Calculated properties

vdW-DF3-opt1 gives CaCuBi (P-62m) a calculated bandgap of 0.00 eV.
LAK predicts that HfPdSb (P-62m) has a mean density of states in a window of roughly ±0.4 eV centred on E$_{F}$ of 0.590 states/eV per atom.
HSE06 gives a (110) film of CaY2Ru (about 10 Å thick (on the ordered crystal's own axes)) a mean density of states in a window of roughly ±0.2 eV centred on E$_{F}$ of 0.730 states/eV per atom.
TASK predicts that the (010) surface of ScNbO4 (C2/c) (10.5 Å film) (remark: doubtful: the cells may differ in a second way, such as a distortion that only some of them made, so their differences needn't come from the stated change) has a calculated bandgap of 4.40 eV. As measured, ScNbO4 (P2/c) has an optical gap of 4.8 eV (from a fit with excitons, not a Tauc plot, at room temperature, by diffuse reflectance, on a powder).
r2SCAN gives a neutral sulfur monovacancy (V$_{S}$) in ordered Cs$_{1.5}$Rb$_{0.5}$S (P-4m2) (24-atom cell) a mean outward relaxation of the nearest neighbours around the defect of 0.156 Å and a greatest distance moved by any host atom of 0.237 Å.
PBEsol gives Cu$_{9}$Li$_{2}$Ni (P-3m1) a speed of sound (shear waves, polycrystal) of 2.373 km s⁻¹ and a Debye temperature from elastic constants of 354.5 K.
r2SCAN gives Cs2LiAgBr2Cl2 (Pmm2) (remark: doubtful: the cell and its end members may not have kept one structure) a ΔE$_{mix}$ vs. P4mm Cs$_{2}$LiAgBr$_{4}$ and P4mm Cs$_{2}$LiAgCl$_{4}$ of 10.39 meV atom⁻¹.
MS0 predicts that a neutral mercury monovacancy (V$_{Hg}$) (site 6 of 6) in CdHg$_{6}$Te$_{7}$ (Cm) (42-atom cell, from the pure elements) (remark: doubtful: it includes the strain energy of another functional's geometry) has a defect formation energy of 1.87 eV.
r²SCAN+D3(BJ) gives a phosphorus atom occupying an oxygen lattice site (P$_{O}$) in α-lithium oxide (1 in 16) a ΔE$_{sub}$ of 7.93 eV.
LDA predicts that the AuNi$_{2}$Pt$_{3}$ (1 1 0) surface (P4/mmm) (3.9 Å film) has a calculated bandgap of 0.00 eV.
HSE06 gives the CuSc$_{2}$Y (1 1 0) surface (Cmcm) (4.2 Å film) a WF of 3.04 eV.
PBEsol predicts that the GeSb$_{2}$Se$_{2}$Te$_{2}$ (10-11) surface (R-3m) (10.6 Å film) has a γ$_{surf}$ of 0.30 J/m².
r2SCAN predicts that a manganese atom occupying a nickel lattice site (Mn$_{Ni}$) in BNiRh$_{2}$Y (P2/m) (1 in 6) (remark: doubtful: it includes the strain energy of another functional's geometry) has a ΔE$_{sub}$ of 0.81 eV.
r2SCAN gives CuEuGa$_{2}$Zn (I2$_{1}$2$_{1}$2$_{1}$) (remark: doubtful) a ΔE$_{mix}$ vs. P4/nmm EuCu$_{2}$Ga$_{2}$ and P4/nmm EuZn$_{2}$Ga$_{2}$ of -2.203 meV atom⁻¹.
PBEsol gives neutral interstitial oxygen (O$_{i}$) in fluorite plutonium dioxide (24-atom cell, Pu-rich) a defect formation energy of 5.64 eV.
PBEsol predicts that a neutral Se-on-As antisite in a sheet of MnAsSe4 (36-atom cell, from the pure elements) has a defect formation energy of 0.61 eV.
PBEsol predicts that AlAs$_{5}$Ga$_{4}$InP (Cm) has an average electron effective mass of 0.04 m0.
PBEsol gives ordered K$_{0.25}$Na$_{0.75}$HS (P1) a heat of formation of -0.71 eV per atom.
HSE06 gives F$_{6}$GaTl (R-3) a calculated widest band gap in the vicinity of the Fermi level of 4.967 eV and a calculated ε(lowest unoccupied) − ε(highest occupied) of 4.967 eV.
WC gives a neutral silver monovacancy (V$_{Ag}$) (12-fold site) in Ag$_{8}$ScZn$_{4}$ (C2/m) (26-atom cell, from the pure elements) (remark: doubtful: it includes the strain energy of another functional's geometry) a defect formation energy of 1.29 eV.
HSE06+D3 gives a sheet of Hf2ZrS4Se2 (C2) (1 layer) a cleavage energy of 0.24 J/m².
r²SCAN+rVV10 predicts that the Co$_{3}$Cu$_{4}$ (11-20) surface (R3m) (5.0 Å film) has a mean density of states in a window of roughly ±0.2 eV centred on E$_{F}$ of 0.518 states/eV per atom, a spin polarization ratio near the Fermi energy of -42.01 % and a largest local spin magnetic moment μ$_{spin}$ of 2.122 Bohr magnetons.
RPA@r²SCAN gives CaH$_{6}$RuSr (F-43m) a heat of formation of -0.62 eV per atom.
TASK gives the MgPb$_{3}$S$_{5}$Sn (11-20) surface (R3m) (4.0 Å film) an EA of 1.95 eV.
SevenNet-l3i5 (machine-learned potential) predicts that a scandium atom occupying a calcium lattice site (Sc$_{Ca}$) in orthorhombic calcium metagermanate perovskite (1 in 8) has a ΔE$_{sub}$ of -0.84 eV.
HSE06 gives the Cl$_{6}$Cs$_{2}$MnTl (1 1 0) surface (Fm-3m) (11.2 Å film) a calculated bandgap of 0.00 eV.
PBEsol gives the CeNiZn (10-10) surface (P-62m) (11.9 Å film) a mean nearest-neighbour distance of 2.603 Å, a film thickness measured between the outermost atomic centers of 10.61 Å and a shortest interatomic distance of 2.477 Å.
r2SCAN predicts that an arsenic atom occupying a tin lattice site (As$_{Sn}$) in Pt$_{2}$Sn$_{2}$Zn$_{3}$ (P6$_{3}$/mmc) (1 in 12) has a mean density of states in a window of roughly ±0.4 eV centred on E$_{F}$ of 0.259 states/eV per atom.
r2SCAN predicts that the Ru$_{4}$Ti$_{5}$W (1 0 1) surface (P4/mmm) (9.0 Å film) has a mean nearest-neighbour distance of 2.548 Å, a film thickness measured between the outermost atomic centers of 8.197 Å and a shortest interatomic distance of 2.441 Å.
r2SCAN predicts that a (11-20) film of TaWC2 (about 7 Å thick, with Nb for the outermost Ta) has a WF of 4.18 eV.
PET-OMAD-S (machine-learned potential) predicts that Ir$_{3}$Ti$_{2}$V (P4/mmm) (remark: without LO-TO splitting) has a highest optical phonon frequency at Γ of 289 cm^-1.
r2SCAN predicts that the Mo$_{2}$V$_{3}$W$_{3}$ (1 0 0) surface (Immm) (6.1 Å film) has a calculated bandgap of 0.00 eV.